Simulation summary

Compound, Symmetry, System, measured, Method, Remark, Result
Al₂Te₂Se, Cmc2₁, -, -, r2SCAN+rVV10, -, calculated band gap Eg 2.0 eV
K₂S₃O₆, Pnma, -, volume 17.43 Å³/atom (diffraction), r²SCAN, -, mean atomic volume 17 Å3/atom
GaCu₄NiSr₂Ba₂, P2₁/m, -, -, r²SCAN, -, formation enthalpy -0.1 eV atom⁻¹
Au₂AgZr₆, Fmmm, (133) facet, -, r²SCAN, -, γ_surf 1.6 J/m^2
Al₃₅Si₂P₃₅, P3m1, -, -, r²SCAN, -, magnetization M 0.0 μB per atom
sulvanite-type TaCu₃S₄, -, -, -, r²SCAN, -, formation enthalpy -0.7 eV atom⁻¹
Ta2VO6, I41/amd, -, -, HSE, -, calculated band gap Eg 0.0 eV
Ga₂Mg₅La₁₀Ge₃O₂₉, P1, -, -, r2SCAN+U, -, shear modulus μ 86 GPa; Young modulus 217 GPa
Ta4C3N, Pm-3m, dilute Cu solute, -, r²SCAN, -, ΔH_sol(Cu) 1.36 eV; copper solution energy E_sol at saturation 1.36 eV; ΔV per Cu atom -0.8 Å^3; ΔH_sol(saturation) − ΔH_sol(elemental reference) 0.00 eV
Ag₂S, Cmcm, -, "Ag2S (P21/c): formation enthalpy -32 kJ/mol, or -0.11 eV/atom (298 K, thermochemical tables)", r2SCAN+rVV10, -, formation enthalpy -0.1 eV atom⁻¹
Ga4SbAs3, P3m1, -, -, r2SCAN+rVV10, -, B0 68 GPa
SnTeO₄F₂, P-42₁m, -, -, HSEsol, -, formation enthalpy -1.6 eV atom⁻¹
Ag₂Te₂S, C2/m, (001) facet, -, r2SCAN+rVV10, -, γ_surf 0.3 J/m^2
Cd₂PbTe₄, I-42m, -, -, r2SCAN+rVV10, -, formation enthalpy -0.3 eV atom⁻¹
Ga₂Se₃O₁₂, R-3, -, -, r2SCAN+rVV10, -, B0 60 GPa
Ni₃Sc₂Si, P6₃/mmc, -, -, r²SCAN, -, magnetization M 0.0 μB per atom
Al₂La₉SrN₈, P4mm, -, -, r²SCAN, the magnetic order is undecided, magnetization M 0.1 μB per atom
Ir₂BaSi₂, I4/mmm, (001) facet, -, r²SCAN, -, γ_surf 0.9 J/m^2
PuLuO₄, I4₁/amd, -, -, r²SCAN, -, max. atomic moment 2.92 μB; saturation magnetic polarisation Js 0.48 T; energy of the lowest non-ferromagnetic order relative to the ferromagnetic state 9 meV per magnetic atom
Th₂CSb, R-3m, -, -, r²SCAN, -, mean atomic volume 25 Å3/atom
GaCuLa₄P₂F₂, P6₃/mmc, -, -, r²SCAN, -, shear modulus μ 34 GPa; Young modulus 89 GPa
Rb3Ca2SbO6, C2/m, -, -, "the study of doping limits (r2SCAN, against HSE06's band edges)", -, p-type dopability limit above the valence band edge 0.65 eV; n-type Fermi-level pinning position below the conduction band edge 1.35 eV
Hf₁₅DyC₁₆, Im-3m, dilute Dy dopant, -, r²SCAN, -, dopant heat of solution ΔH_sol -0.10 eV; dopant ΔH_sol at saturation 0.87 eV; solute misfit volume ΔV 5.9 Å^3; binding energy E_bind between a dopant atom and a vacancy 0.42 eV
BeMn₁₆Nb₁₅, Fm-3m, "(100) facet, non-spin-polarized", -, r²SCAN, -, γ_surf 3.4 J/m^2
W₃Ba₄TeO₁₆, P-4, -, -, r²SCAN, -, formation enthalpy -2.6 eV atom⁻¹
Zr₃ScC₃Br₂, P2₁/m, -, -, r²SCAN, -, formation enthalpy -1.3 eV atom⁻¹
Th₄CaN₄, I4/m, -, -, r²SCAN, -, magnetization M 0.0 μB per atom
V₂LaCP₂, P4/mmm, -, -, r²SCAN, -, formation enthalpy -0.9 eV atom⁻¹
Ni₆La₂BaB₆C₃, I4/mmm, -, -, r²SCAN, -, shear modulus μ 67 GPa; Young modulus 176 GPa
PdHg₂Rb₂I₈, C2/m, -, -, DD-r2SCANH with spin-orbit coupling, -, Eg^dir − Eg (DD-r2SCANH) 0.24 eV
BeMgLiSi₂B₁₁, Cmc2₁, -, -, "derived from HSE06, and from the study of doping limits (r2SCAN, against HSE06's band edges)", -, width of the Fermi-level window between the doping limits 0.08 eV
CuErO₂, P6₃/mmc, -, -, r²SCAN, -, EST (hole) 0.12 eV; single-particle level of the hole polaron measured from the VBM 1.01 eV